Calculated properties

Q: What does DFT (PBEsol) give for Gd2O2Se [I4/mmm, No. 139] (at the lattice parameters of Gd2O2Te)?
A: The largest local magnetic moment (spin contribution) is 6.779 μB.

Task: estimate the DFT (LDA) result for PdCrO2 [C2/m] (+1.5% uniaxial strain along [010]).
Answer: largest local magnetic moment (spin contribution) 2.478 μB
In experiments on PdCrO2 (R-3m), the ordered moment is 2.2 μB (for Cr, at 2 K, by neutron diffraction, on a single crystal).

Task: estimate the DFT (r2SCAN) result for MnB3O6 [Ibam, No. 72].
Answer: largest local magnetic moment (spin contribution) 4.350 μB

Q: What does PBE+U give for BaGdMn2O5 [P4/mmm, No. 123]?
A: The largest local magnetic moment (spin contribution) is 6.820 μB.